Simulation summary

Formula; Symmetry; Method; Remark; Atomic volume [Å³/atom]; experiment
ZrTiC2; P4/mmm; MACE-MPA-0 (machine-learned potential); -; 11.9; -
Y2Al3SnSi; Cm; PET-OMAD-S (machine-learned potential); -; 20.5; -
PbTi3; P63/mmc; SevenNet-l3i5 (machine-learned potential); -; 18.7; -
Cs2PbCdBr2Cl4; P4/mmm; DFT-PBE; -; 35.6; -
SrPbZrTiO6; I-4; DFT-r2SCAN; -; 13.0; -
In2B2N2AsP; Pm; DFT-PBEsol; -; 14.2; -
TaVNb2O10; Pm; vdW-DF2; doubtful: it relaxed to a cell whose proportions differ from the given one's by over 8%; 16.7; -
auricupride (AuCu3); -; DFT-PBEsol; -; 13.0; volume 13.08 Å³/atom (diffraction)
Ag4Br3Cl; Pm-3m; DFT-PBE; -; 24.2; -
CeAl3; Pm-3m; DFT-PBEsol; -; 19.8; -
yttrium monoaluminate; R32; DFT (LDA); -; 11.1; YAlO3 (P63/mmc): volume 12.34 Å³/atom (diffraction)
Ba2OS; P3m1; DFT-PBE; -; 34.8; -
Ca2MgPbGe2; P-4m2; SevenNet-l3i5 (machine-learned potential); -; 27.5; -
InGaAlAs3; P3m1; MACE-MPA-0+D3(BJ) (machine-learned potential); -; 24.6; -
L11 PtCo; R-3m; MEAM (force field); -; 13.6; PtCo (P4/mmm): volume 13.34 Å³/atom (diffraction)
ZrNiSi2; Pmn21; SevenNet-0 (machine-learned potential); -; 14.4; -
MgZnSnSe4; Aem2; DFT-PBEsol; -; 26.4; -
W2MoSi6; C2/m; DFT-PBEsol; -; 13.3; -
Ag2NbAsO6; R32; DFT-r2SCAN; -; 14.5; -
rocksalt lutetium(III) nitride; -; optB88-vdW; -; 13.4; volume 13.53 Å³/atom (diffraction)
bcc wolfram; -; DFT-PBE; -; 16.1; volume 15.85 Å³/atom (298 K, diffraction)
FeNi2; I4/mmm; DFT-PBE; -; 11.2; -
B2 FeRh; Pm-3m; DFT-PBE; -; 13.6; volume 13.41 Å³/atom (diffraction)
CaPb3; Pm-3m; PET-OMAD-S (machine-learned potential); -; 28.7; volume 29.25 Å³/atom (diffraction)